We ran PBEsol on ordered CaHf0.5Zr0.5O3 (Fm-3m) (pressure: 3 GPa) (remark: doubtful) and found that its directional harmonic mean hole mass ⟨1/m_h*⟩⁻¹ is 1.253 m₀.

When Ca2HfMnBi4 (P-4m2) (-0.75% biaxial strain in the (001) plane) is calculated with SevenNet-0 (machine-learned potential), the E_strain is 0.654 meV/atom and the mean in-plane stress (negative in compression) is -0.488 GPa.

We ran PBEsol on CO2 (Ima2) (-2% biaxial strain in the (010) plane) and found that its volume per atom is 9 Å³ per atom. Experiment gives unstrained CO2 (Pa-3) a volume of 14.82 Å³/atom (150 K, diffraction).

We ran PBEsol on VO2(R) (+1.2% isotropic strain within the (110) plane) and found that its volume per atom is 10 Å³ per atom. In the lab, unstrained VO2 (P42/mnm) shows a volume of 9.77 Å³/atom (diffraction).

We ran PBEsol on Au3InO2 (R-3m) and found that its crystallographic density D_x is 10.86 g/cc, its average nearest-neighbor distance is 2.100 Å, its a is 6.211 Å, its lattice constant c is 10.13 Å and its average nearest-neighbor distance at the 2-coordinate Au site is 2.039 Å.

When Co2NiSi6 (P-3m1) (+2.4% biaxial strain in the (11-20) plane) is calculated with PBE, the strain along the (11-20) plane normal is -1.834 %.

We ran MACE-MPA-0 (machine-learned potential) on CrBa2Si2O8 (P4bm) and found that its lowest ω_opt(Γ) (< 0 if imaginary) is 43.80 cm-1.

We ran PBE on ordered Hf0.25Ti0.75O2 (C2/m) (-1.6% uniaxial deformation along [001]) and found that its average electron effective mass is 0.95 m₀.

When Hf2SrPbO6 (Pmm2) is calculated with PBE (remark: doubtful), the average electron effective mass is 1.06 m₀.

When Ge2C3 (R3m) is calculated with rev-vdW-DF2, the volume per atom is 11 Å³ per atom.

When NbSSe (P-6m2) (-1.5% uniaxial deformation along [0001]) is calculated with PBE+D3(BJ), the average transverse strain is 0.105 %.

We ran SCAN on cubic RbPbI3 (Pm-3m) and found that its directional harmonic mean hole mass ⟨1/m_h*⟩⁻¹ is 0.139 m₀.